DFT results

Task: estimate the PET-MAD-S 1.6 (machine-learned potential) result for trigonal Al₂GaInSb₄ [#156].
Answer: lowest zone-centre optic mode frequency (negative when imaginary) 33.51 1/cm

Q: What does GGA-PBEsol give for α-cristobalite GeO₂?
A: The bulk modulus is 18 GPa.
Experiment gives GeO2 (P42/mnm) a bulk modulus of 259 GPa (single crystal, ultrasonics).

Task: estimate the MACE-MPA-0+D3(BJ) (machine-learned potential) result for tetragonal GaO₃Sc [#140].
Answer: formation energy per atom -2.6 eV/atom

Q: What does LDA give for monoclinic PbSSeSn [#6] (-2.25% uniaxial strain along [010], other dimensions held)?
A: The strain energy E_s is 3.647 meV atom⁻¹ and the uniaxial stress (+ tensile, − compressive) is -2.108 GPa.

Q: What does GGA-PBEsol give for monoclinic O₇ScSi₂Y [#15] (C2 order with 33% unlike pairs)?
A: The computed band gap is 4.5 eV.

Task: estimate the GGA-PBEsol result for Pt.
Answer: ρ 21.52 g/cm^3, average distance from each atom to its closest neighbor 2.772 Å, lattice parameter along the a axis 3.920 Å and average distance from the Pt site to its 12 nearest neighbors 2.772 Å
Measurements on Pt (Fm-3m) find a density of 21.45 g/cm³ (pure) and a = 3.92 Å (fcc).

Q: What does GGA-PBE give for tetragonal Hf₂KLaO₆ [#121] (+3% uniaxial strain along [001], other dimensions held)?
A: The strain energy E_s is 11.41 meV atom⁻¹ and the uniaxial stress (+ tensile, − compressive) is 8.663 GPa.

Task: estimate the rev-vdW-DF2 result for trigonal Br₆PbZr [#149].
Answer: average volume per atom 35 Å³/atom

Task: estimate the GGA-PBE result for Ca2MgPdZn [Imm2].
Answer: formation energy per atom -0.4 eV/atom

Q: What does MACE-MPA-0 (machine-learned potential) give for cubic Co₂LiSn [#225] (on the lattice of LiPd2Sn)?
A: The Voigt–Reuss–Hill shear modulus is 33.46 GPa, the aggregate Young's modulus Y (VRH) is 79.38 GPa, the elastic constant C11 is 59.77 GPa, the elastic constant C12 is 33.37 GPa, the elastic constant C44 is 61.19 GPa and the Poisson's ratio ν_H in the Hill approximation is 0.186.

Q: What does SevenNet-0 (machine-learned potential) give for monoclinic CoFe₃Ni₂ [#12] (+3% biaxial strain in the (001) plane)?
A: The strain energy E_s is 10.06 meV atom⁻¹ and the mean in-plane normal stress in the tension-positive convention is 4.600 GPa.

Task: estimate the PBE0@PBE result for rhombohedral BiLi₄Nb₂O₁₂Ta [#146] (+3% uniaxial strain along [0001]).
Answer: computed minimum direct energy gap 4.262 eV